Formula  Symmetry  System  Theory  Result  observed
Cs2SrV4O12  P4/mmm  -1.5% uniaxial strain along [001]  GGA-PBEsol  mh* (harmonic average over directions) 2.512 mₑ; total energy per atom referenced to zero strain 0.947 meV/atom; uniaxial stress σ (positive in tension) -0.950 GPa  -
yttrium oxide (Y2O3)  R3m, #160  -  r²SCAN+SOC  mean atomic volume 15.2 Å^3/atom  Y2O3 (Ia-3): volume 14.91 Å³/atom (diffraction)